Calculated properties

2H-lanthanum dibromide in P63/mmc, compare: mixture by LDA → volume V calculated within the local density approximation (LDA) 31.32 Å^3/atom, formation energy in the local density approximation -1.760 eV per atom, largest atomic magnetic moment in the local density approximation 0.33 Bohr magnetons [measured: volume 33.71 Å³/atom (diffraction)]
K3Mn2OsH9 in R-3m by r²SCAN+rVV10 → largest atom-resolved magnetic moment 3.63 Bohr magnetons, magnetization 0.00 T, ferromagnetic stabilization energy relative to the lowest competing magnetic order -45 meV per magnetic atom
CaPdGa in Pnma by r2SCAN → net magnetic moment μ 0.00 Bohr magnetons per atom
HfTa2O6F2 in Cm, gap: HSE06, wavelength: 589, thickness: 500 by an independent-particle absorption spectrum (r²SCAN, shifted to HSE06's gap) → computed optical absorption edge minus bandgap 0.69 eV, polarization-dependent absorption edge shift 0.07 eV, absorption coefficient at 589 nm 0.00 per μm, maximum theoretical power conversion efficiency (PCE) of a solar absorber layer 500 nm thick 0.0 %, optical constant n at 589 nm 2.02, birefringence Δn at 589 nm 0.112
OsBe2 in I4/mmm by PBE → net magnetic moment μ 0.00 Bohr magnetons per atom
KVS2 in I-42d by PBE → mass density 2.38 g/cm3, E_hull (compound itself excluded from the hull) 124 meV/atom, cohesive energy 4.09 eV per atom, DOS at the Fermi level 0.40 per eV per atom
NaLuO2 in R-3m by PBEsol → net magnetic moment μ 0.00 Bohr magnetons per atom
Ba2InNbO6 (barium indium niobate) in Fm-3m by G0W0@r²SCAN → smallest direct energy gap from single-shot GW with r²SCAN orbitals and eigenvalues 5.49 eV, Eg,dir − Eg (G0W0 on r2SCAN) 0.06 eV